Calculated properties

cubic Na2KP (No. 225) / G0W0 with the Wannier-Mott model (from r²SCAN) (remark: with the Wannier-Mott model standing in for that equation) / theoretical Eg^opt (G0W0+BSE) 2.28 eV
rhombohedral Y3CHSe2 (No. 160) / DFT-r2SCAN / net spin moment 0.00 μ_B/atom
orthorhombic Pt3Cs2S4 (No. 69) / DFT-PBE / mass per unit volume 6.29 g/cm^3 / ΔE vs. competing phases -35 meV atom⁻¹ / atomization energy per atom 4.13 eV per atom
tetragonal cupric chromite (No. 109) / DFT-r2SCAN / mass per unit volume 5.47 g/cm^3 / ΔE vs. competing phases 6 meV atom⁻¹ / atomization energy per atom 5.13 eV per atom; vs measured: CuCr2O4 (phase not stated): density 5.4 g/cm³ (tetragonal crystals)
orthorhombic CH2B2O2 (No. 24) / DFT-PBE / mass per unit volume 1.29 g/cm^3 / ΔE vs. competing phases 38 meV atom⁻¹ / atomization energy per atom 5.65 eV per atom
hexagonal V6Ge2C (No. 189) / DFT-r2SCAN / mass per unit volume 6.86 g/cm^3 / atomization energy per atom 5.25 eV per atom / electronic density of states at the Fermi level N(EF) 0.59 per eV per atom
KFeF4 (I41/a) / r²SCAN+U / V/N 15.7 Å^3/atom; vs measured: KFeF4 (Pmn21): volume 15.11 Å³/atom (diffraction)
rhombohedral Mo2CuLi3O8 (No. 166), temperature: 300 / PET-MAD, anharmonic (SCPH), static frequency at 300 K (on a structure that the potential relaxed and DFT didn't) / static ω(Γ) of the lowest optical branch at T = 300 K (SCPH, MLIP) 100 cm^-1
tetragonal IrV2B2 (No. 127) / DFT-r2SCAN / mass per unit volume 10.22 g/cm^3 / ΔE vs. competing phases 96 meV atom⁻¹ / atomization energy per atom 6.47 eV per atom / electronic density of states at the Fermi level N(EF) 0.74 per eV per atom
KLiMn2Si4O12 (C2/m) / r²SCAN+U / mass per unit volume 3.24 g/cm^3 / ΔE vs. competing phases -17 meV atom⁻¹; vs measured: density 3.26 g/cm³ (norrishite, printed as specific gravity)
orthorhombic Fe2AgOF5 (No. 44) / DFT-HSE06 / net spin moment 0.00 μ_B/atom
LaCuGeSe4 (I-4) / r²SCAN+rVV10 / theoretical minimum vertical gap between the valence and conduction bands 0.58 eV
TlSe-type InKS2 (No. 140) / r²SCAN+rVV10 / mass per unit volume 3.64 g/cm^3 / ΔE vs. competing phases 9 meV atom⁻¹ / atomization energy per atom 3.58 eV per atom
hexagonal Hg2Mn (No. 191) / DFT-PBE / V/N 20.7 Å^3/atom
orthorhombic CuYBaTe2S (No. 63) / DFT-r2SCAN / formation energy -1.63 eV per atom
trigonal TlSbAs2O6 (No. 164) / r²SCAN+rVV10 / V/N 18.8 Å^3/atom